Q: What does hybrid DFT (HSE06) give for orthorhombic FeLiPO4 in #62?
A: The spin moment of Fe is 3.46 μB.
As measured, FeLiPO4 (Pnma) has an ordered moment of 4.09 μB (olivine, orthorhombic, for Fe, quoted from earlier work).

Q: What does vdW-DF3-opt2 give for K2EuGeSe5 in P21/c?
A: The volume is 28.3 Å³/atom.
Measurements on it find a volume of 29.22 Å³/atom (167 K, diffraction).

Task: estimate the DFT (r2SCAN) result for orthorhombic PdSe2 in Pbca.
Answer: volume 23.1 Å³/atom
Experiment gives it a volume of 21.20 Å³/atom (diffraction).

Task: estimate the DFT-PBE result for NaCl-type LiBr.
Answer: elastic constant C33 42.2 GPa, elastic constant C44 19.2 GPa and elastic constant C66 19.2 GPa
In the lab, it shows a C44 of 19.3 GPa (295 K).

Q: What does SCAN give for monoclinic WZnO4?
A: The isotropic shear modulus is 53.9 GPa, the isotropic Young's modulus is 146 GPa, the isotropic Poisson's ratio is 0.353, the elastic constant C11 is 249 GPa, the elastic constant C12 is 119 GPa and the elastic constant C13 is 128 GPa.

Q: What does r2SCAN+D3 give for orthorhombic Ba4B11O20F in #36?
A: The formation energy is -2.92 eV/atom.

Task: estimate the vdW-DF2 result for ceria (CeO2).
Answer: elastic constant C33 295 GPa, elastic constant C44 44.3 GPa and elastic constant C66 44.3 GPa
As measured, it has a C44 of 60 GPa (Brillouin scattering).

Q: What does vdW-DF2 give for γ-Ni31Si12?
A: The net magnetic moment is 0.00 μB/atom.

Task: estimate the r2SCAN+rVV10 result for Cu3SbSe3 in Pnma.
Answer: volume 20.3 Å³/atom
In the lab, it shows a volume of 20.70 Å³/atom (diffraction).

Q: What does DFT-PBEsol give for NbMn2 in P63/mmc?
A: The spin moment of Nb is 0.00 μB and the spin moment of Mn is 0.32 μB.

Task: estimate the HSE06+D3 result for monoclinic V2NaO4 in #15.
Answer: computed band gap 1.49 eV

Q: What does r2SCAN+D4 give for MgCr2O4 in Cmcm (remark: in its own antiferromagnetic order)?
A: The net magnetic moment is 0.00 μB/atom.

Task: estimate the r2SCAN0 result for orthorhombic ZnBaOS in #63.
Answer: computed band gap 4.34 eV
Experiment gives it a band gap of 3.9 eV (powder, diffuse reflectance).

Q: What does BLYP give for hexagonal PbPt?
A: The volume is 25.1 Å³/atom.
Experiment gives it a volume of 21.49 Å³/atom (diffraction).

Task: estimate the DFT (r2SCAN) result for kyawthuite (BiSbO4) in C2/c (remark: of the electrons alone, at long wavelengths).
Answer: refractive index 2.22 and birefringence 0.112

Task: estimate the B3LYP result for RTA (RbTiO5As).
Answer: computed band gap 5.23 eV

Q: What does vdW-DF3-opt2 give for orthorhombic PdS2 in Pbca?
A: The formation energy is -0.33 eV/atom.
Experiment gives it a formation enthalpy of -19.4 kcal/mol (298 K).

Task: estimate the DFT-PBEsol result for Na2ZnSn2S6 in Fdd2.
Answer: volume 25.1 Å³/atom
Experimentally, Na2ZnSn2S6 (Fdd2) has a volume of 25.28 Å³/atom (293 K, diffraction).

Q: What does PBE+D3 give for layered CoLiO2 in #166 (remark: without LO-TO splitting)?
A: The highest zone-center phonon frequency is 585 cm-1.
Measurements on it find a highest zone-centre phonon of 595 cm⁻¹ (rhombohedral layered, Raman spectroscopy).

Task: estimate the DFT (r2SCAN) result for calcite-type VBO3.
Answer: cohesive energy 6.52 eV per atom

Task: estimate the HSE06, corrected for spin-orbit coupling result for rhombohedral BiI3.
Answer: computed least direct gap 2.17 eV
When it is measured, the smallest direct gap is 1.96 eV (single crystal, spectroscopic ellipsometry).

Q: What does MS2 give for cubic Laves phase Co2Ta?
A: The spin moment of Co is 0.99 μB.

Task: estimate the MS2 result for trigonal Pb5Ge3O11 in #143.
Answer: elastic constant C33 83.3 GPa, elastic constant C44 18.7 GPa and elastic constant C66 19.7 GPa
In experiments on it, the C33 is 93 GPa (298 K, ultrasonic pulse superposition), the C44 is 22.4 GPa (298 K, ultrasonic pulse superposition) and the C66 is 21.1 GPa (298 K, ultrasonic).

Q: What does DFT-PBEsol give for rhombohedral perovskite CsGeBr3?
A: The formation energy is -1.12 eV/atom.

Task: estimate the revTPSS result for sphene (TiCaSiO5) in #15.
Answer: elastic constant C33 236 GPa, elastic constant C44 49.8 GPa and elastic constant C66 65.6 GPa

Q: What does PET-OMat (a learned potential that was trained on PBE), at its own relaxed structure and not DFT's give for CrB-type ScSi in #63?
A: The volume is 18.2 Å³/atom.

Task: estimate the r2SCAN+D4 result for CdI2-type TiCl2.
Answer: lattice constant a 3.591 Å and lattice constant c 5.972 Å
In the lab, it shows a = 3.561, c = 5.875 Å.

Task: estimate the B3LYP result for orthorhombic ScGdO3 in #62.
Answer: volume 12.8 Å³/atom
When ScGdO3 (Pnma) is measured, the volume is 12.47 Å³/atom (diffraction).

Task: estimate the revPBE result for perovskite TiYO3.
Answer: bulk modulus 172 GPa
In experiments on it, the bulk modulus is 163 GPa (GdFeO3-type perovskite, isothermal, from high-pressure compression).

Task: estimate the PBEsol, harmonic, on the crystal relaxed again in that result for tetragonal WOCl4 in #79 (remark: relaxed again to a volume 9% larger than its ground state's; without LO-TO splitting).
Answer: highest zone-center phonon frequency 780 cm-1

Q: What does r2SCANh give for tetragonal InTlSe2 (on the r2SCAN+rVV10 structure)?
A: The computed least direct gap is 1.36 eV.
Experimentally, it has a smallest direct gap of 1.36 eV (TlSe type, single crystal, forbidden direct transition fit, optical absorption).

Task: estimate the hybrid DFT (HSE06) result for YAH (AlYO3) (on the r2SCAN structure).
Answer: computed least direct gap 5.70 eV